* ZnV2O6 (zinc vanadium oxide) (space group Amm2), (110) slab, 5.6 Å film: PBEsol calculated Eg 1.93 eV; vs observed: bulk ZnV2O6 (C2/m): band gap = 2.09 eV (powder, diffuse reflectance)
* AgSbS2 (001) surface (space group P2/c), 5.4 Å film: HSE06 calculated Eg 1.67 eV; vs observed: bulk AgSbS2 (miargyrite, monoclinic, Cc): band gap = 1.72 eV (powder, diffuse reflectance spectroscopy)
* intermetallic Ta8Ag (space group C2/m): PBEsol calculated Eg 0.00 eV
* Nb2Si (niobium silicide) (space group I4/mcm), (101) slab, 7.8 Å film: HSE06 calculated Eg 0.00 eV
* BaY3Ru (space group Pmma), (001) surface, 19.9 Å film: HISS calculated Eg 0.00 eV
* stannite CdCu2GeSe4: PBEsol calculated Eg 0.00 eV; vs observed: band gap = 1.29 eV (300 K)
* Rh3Co4 (space group R-3m): GAM calculated Eg 0.00 eV
* Ba3CaSn2Sb4 (barium calcium tin antimonide) (space group C2): LDA calculated Eg 0.00 eV
* BaAuFeF6 (barium gold iron fluoride) (space group C2): r2SCAN (remark: doubtful: two programs disagree under PBEsol) calculated Eg 1.01 eV
* Cu2InSb (space group Pmc21): HSE06 calculated Eg 0.00 eV
* LaRhPdP2 (lanthanum rhodium palladium phosphide) (space group P4/nmm), (100) slab, 8.4 Å film: HSE06 calculated Eg 0.00 eV
* L12 InMg3 (space group Pm-3m): PBEsol calculated Eg 0.00 eV; vs observed: band gap = 0 eV (AuCu3 type, a metal, no gap)
* intermetallic Pd2CuSn4 (0001) surface (space group R-3m), 9.0 Å film: HSEsol calculated Eg 0.00 eV
* GdCu2In (space group Fm-3m): OFR2 calculated Eg 0.00 eV
* Zr2TiZn3 (space group P4/mmm): r2SCAN+SOC calculated Eg 0.00 eV
* intermetallic Ir2ZnAl, (110) surface slab, about 13 Å thick, with Sc for the outermost Ir: r2SCAN calculated Eg 0.00 eV
* VO2 (vanadium oxide) (space group I4/m), (100) slab, 10.0 Å film: SOGGA calculated Eg 0.00 eV; vs observed: bulk VO2 (monoclinic): band gap = 0.7 eV (semiconducting phase below 68 C)
* Sc3Ga4Ge2 (scandium gallium germanide) (space group P-62m), (10-10) slab, 11.9 Å film: r2SCAN calculated Eg 0.00 eV
* MgK2GeS4 (100) surface (space group I-42m), 3.8 Å film: HSE06 calculated Eg 3.82 eV
* Zr2Hf2MgSr3Sb8 (space group C2/m): HSE06 calculated Eg 0.00 eV
* GaBiTeO6 (space group P312): HSEsol+SOC calculated Eg 2.96 eV; vs observed: band gap = 3.49 eV (298 K, UV-vis diffuse reflectance)
* BaScAuS3 (barium scandium gold sulfide) (space group Cmcm), (110) slab, 7.6 Å film: HISS calculated Eg 3.04 eV
* WNi6Ga (space group P4/mmm): LDA calculated Eg 0.00 eV
* intermetallic Nb4Rh (10-11) surface (space group R-3m), 11.4 Å film: rev-vdW-DF2 calculated Eg 0.00 eV